Computed values

AsPO$_{4}$ (space group Pnma, No. 62) was studied in r2SCAN+rVV10, where its theoretical bandgap energy equals 5.43 eV.

Within HSE06 hybrid DFT, CuHgSeBr (space group Pmma, No. 51) is found to have a theoretical bandgap energy of 1.81 eV.

BaBOF$_{3}$ (space group Ama2, No. 40) was studied in r2SCAN meta-GGA, where its theoretical bandgap energy equals 6.89 eV.

Within HSE06 hybrid DFT, K$_{2}$Ag$_{2}$HfTe$_{4}$ (space group C222, No. 21) is found to have a theoretical bandgap energy of 1.99 eV.

TlRaO$_{2}$Br (space group P4mm, No. 99) was studied in HSE06 hybrid DFT, where its theoretical bandgap energy equals 0.00 eV.

Within HSE06 hybrid DFT, FeOsAs4 (space group P21212) is found to have a theoretical bandgap energy of 1.06 eV.

Within HSE06 hybrid DFT, Cs$_{2}$Zn$_{3}$SnAs$_{4}$ (space group Ibam, No. 72) is found to have a theoretical bandgap energy of 0.53 eV.

CsMgI$_{3}$ (space group I4/mcm, No. 140) was studied in HSE06 hybrid DFT, where its theoretical bandgap energy equals 2.57 eV. In the lab, CsMgI3 (CsNiCl3 type, P63/mmc) shows a band gap of 4.8 eV (approximate value).

Within DFT (PBE), Be$_{2}$C$_{3}$N$_{6}$H$_{3}$(NH$_{2}$) (space group P1, No. 1) is found to have a theoretical bandgap energy of 3.69 eV.

Within HSE06 hybrid DFT, Ca$_{2}$SnBr$_{6}$ (space group P$\bar{3}$m1, No. 164) is found to have a theoretical bandgap energy of 2.89 eV.

Cs2MgTeS (space group Ima2) was studied in HSEsol, where its theoretical bandgap energy equals 3.21 eV.

Within HSE06 hybrid DFT, Li$_{3}$TaS$_{4}$ (space group Pmn2$_{1}$, No. 31) is found to have a theoretical bandgap energy of 3.91 eV.

Within rev-vdW-DF2, NaY$_{2}$TeBr$_{5}$ (space group Pm, No. 6) is found to have a theoretical bandgap energy of 1.55 eV.

H$_{3}$SBr (space group R3m, No. 160) was studied in HSE06 hybrid DFT, where its theoretical bandgap energy equals 5.57 eV.

Within r2SCAN meta-GGA, NaCdF$_{3}$ (space group Im$\bar{3}$, No. 204) is found to have a theoretical bandgap energy of 3.90 eV.

K$_{2}$TlBiCl$_{6}$ (space group Pc, No. 7) was studied in HSE06 hybrid DFT, where its theoretical bandgap energy equals 4.83 eV.

Within HSEsol, Cs$_{2}$TeO$_{4}$ (space group Pnma, No. 62) is found to have a theoretical bandgap energy of 4.98 eV.

Within HSE06 hybrid DFT, CsV$_{2}$F$_{6}$ (space group Imma, No. 74) is found to have a theoretical bandgap energy of 0.00 eV.

Within DD-r2SCANH with spin-orbit coupling, Y$_{2}$MgSe$_{4}$ (space group Fd$\bar{3}$m, No. 227) is found to have a theoretical bandgap energy of 2.64 eV.

LaHfO$_{2}$N (space group Ima2, No. 46) was studied in an optimally tuned hybrid with spin-orbit coupling, where its theoretical bandgap energy equals 3.67 eV. Experiment gives LaHfO2N (Pnma) a band gap of 3.35 eV.

Cs$_{2}$MnBr$_{5}$ (space group I4mm, No. 107) was studied in r2SCAN+U+rVV10, where its theoretical bandgap energy equals 0.51 eV.

MgZn$_{2}$BeTe$_{4}$ (space group I$\bar{4}$2m, No. 121) was studied in HSE06 hybrid DFT, where its theoretical bandgap energy equals 2.75 eV.

ZrBeB$_{4}$ (space group Cmmm, No. 65) was studied in r2SCAN meta-GGA, where its theoretical bandgap energy equals 0.00 eV.

Mn$_{2}$ScNbO$_{6}$ (space group R3, No. 146) was studied in r2SCAN+U, where its theoretical bandgap energy equals 2.75 eV.

Rb3ZrF7 (space group Fmm2) (no spin) was studied in PBE0, where its theoretical bandgap energy equals 8.22 eV.

Ba$_{3}$In$_{2}$P$_{4}$ (space group C2/c, No. 15) was studied in DD-r2SCANH with spin-orbit coupling, where its theoretical bandgap energy equals 2.03 eV.

Within r2SCAN meta-GGA, ReO$_{3}$ (space group P6/mmm, No. 191) is found to have a theoretical bandgap energy of 0.00 eV. As measured, ReO3 (Pm-3m) has a band gap of 0 eV (a metal, no gap).

Within PBE0, KPbF$_{3}$ (space group R3c, No. 161) is found to have a theoretical bandgap energy of 5.94 eV.

SrCa2P2 (space group P-3m1) was studied in r2SCANh, where its theoretical bandgap energy equals 2.47 eV.

Within HSE06 hybrid DFT, Cs2MgSn (space group Cmcm) is found to have a theoretical bandgap energy of 0.68 eV.

Sb$_{2}$TeI (space group R$\bar{3}$m, No. 166) was studied in r2SCAN+rVV10, where its theoretical bandgap energy equals 0.36 eV.

Within HSE06 hybrid DFT, Zn$_{2}$AlGe$_{2}$As$_{5}$ (space group C2, No. 5) is found to have a theoretical bandgap energy of 1.25 eV.